With DFT (r2SCAN), we obtain for Zn3S2Te in Imm2 (remark: doubtful) a harmonic mean of the directional hole effective masses of 0.510 mₑ.
With r2SCAN+rVV10+SOC, we obtain for ZnPS3 in C2/m a theoretical E_gap of 2.51 eV. In the lab, it shows an optical gap of 3.3 eV (taking the gap as direct, at room temperature, from a Tauc plot of absorption, on a single crystal).
With DFT (r2SCAN), we obtain for PtNi3 in R-3m a mean density of states in a window of roughly ±0.4 eV centred on EF of 1.136 states/eV per atom, a degree of spin polarisation around EF of -72.10 % and a largest single-site spin moment (m_max) of 0.892 Bohr magnetons.
Calculations on Cd3STe2 in Cmc21 with SG4 yield a theoretical E_gap of 0.87 eV.
Calculations on BaSnN in P42/mmc with DFT (PBEsol) yield an incompressibility of 56 GPa.
Calculations on Rb2AgRhH6 in P-3m1 (-1.5% equibiaxial strain in (0001)) with r2SCAN+D3(BJ)-ATM (remark: without LO-TO splitting) yield an ω_max(Γ) of 1840 cm-1.
Calculations on ZnScZr2 in P4mm with MS0 yield a formation energy from the elements of -0.18 eV atom⁻¹.
Calculations on LuSc4 in I4/mmm with DFT (PBEsol) yield a theoretical E_gap of 0.00 eV.
Calculations on Ni5Al3 in Cmmm (+2% equibiaxial strain in (100)) with PET-OMat-S (machine-learned potential) yield an energy relative to the unstrained structure of 4.003 meV atom⁻¹ and an average in-plane stress (tensile positive) of 2.531 GPa.
With PET-OMat-S (machine-learned potential), we obtain for CuPN2 in I-42d an average κL at room temperature of 11.05 W/(m·K), a phonon thermal conductivity κph in the plane normal to c at room temperature of 9.368 W/(m·K), a κL along the c axis at room temperature of 14.41 W/(m·K) and an isotopically pure lattice thermal conductivity κ_pure at room temperature, averaged over x, y and z of 11.09 W/(m·K).
Calculations on PSF3 in Pmn21 with HSE06+D3 yield a cell length b of 5.973 Å, a mass per unit volume of 2.017 g/cm3, a ⟨dNN⟩ of 1.602 Å, a shortest bond length from P to its first coordination sphere of 1.538 Å and a longest P bond length in the first coordination shell of 1.538 Å.
With DFT (PBEsol), we obtain for Sr2La2O2S3 in C2/m a VRH shear modulus G of 26.99 GPa, a VRH Young's modulus of 70.00 GPa, a νH of 0.297, a polycrystalline P-wave velocity of 4.619 km s⁻¹ and a transverse elastic wave velocity in the polycrystal of 2.484 km s⁻¹.
With AFQMC, we obtain for BaHN in I4mm a cohesive energy Ec of 3.738 eV atom⁻¹.
Calculations on MgPb2HgTe4 in Pm (on the lattice of MgCd2HgTe4) with DFT (r2SCAN) yield a theoretical E_gap of 0.00 eV.
With B3LYP, we obtain for ordered In0.6Al0.4P0.4As0.6 in R3m (+1% equibiaxial strain in (0001)) a mean atomic volume of 26.5 Å^3/atom.
Calculations on chalcopyrite MgSiP2 (+1% axial strain in the [100] direction) with MS-PBEl yield a theoretical smallest direct gap of 1.704 eV. Measurements on unstrained MgSiP2 (chalcopyrite, I-42d) find a band gap of 2.03 eV.
With DFT (PBEsol), we obtain for BaSeBr in Immm (-3% uniaxial strain along [010]) an energy relative to the unstrained structure of 1.961 meV atom⁻¹ and a uniaxial stress (tension positive) of -0.598 GPa.
Calculations on Ba2LaRuO6 in R-3 (-0.75% equibiaxial strain in (0001)) with HLE17 (remark: not the ground state) yield a total magnetic moment per atom of 0.30 μ_B/atom.
With r2SCAN+SOC, we obtain for HfRhPtAu in Pmmm a mean density of states in a window of roughly ±0.2 eV centred on EF of 0.077 states/eV per atom.
Calculations on CdGaSbTe in R3m (+2.25% biaxial strain in the (0001) plane) with DFT (r2SCAN) yield a mean atomic volume of 32.9 Å^3/atom.
With PET-OMAD-S+D3(BJ) (machine-learned potential), we obtain for ordered LiNbSe1.5S0.5 in P3m1 (+3% axial strain in the [11-20] direction) an energy relative to the unstrained structure of 5.823 meV atom⁻¹ and a uniaxial stress (tension positive) of 3.835 GPa.
With MS-B86bl, we obtain for Mn3ZnC in Pm-3m ((110) plane strained biaxially by +2.4%, remaining dimensions unchanged) a total magnetic moment per atom of 1.95 μ_B/atom. Measurements on unstrained Mn3ZnC (cubic perovskite, Pm-3m) find a saturation moment per atom of 0.942 μB (ferromagnetic cubic phase, extrapolated from 231 K).
Calculations on CdPbSTe in Pmm2 with DFT (PBEsol) yield a VRH shear modulus G of 18.70 GPa, a VRH Young's modulus of 47.52 GPa, a νH of 0.270, a polycrystalline P-wave velocity of 2.939 km s⁻¹, a transverse elastic wave velocity in the polycrystal of 1.649 km s⁻¹ and an elastic Debye temperature θD of 178.0 K.
Calculations on SrLiSi in P63/mmc with DFT (PBEsol) yield a formation energy from the elements of -0.23 eV atom⁻¹.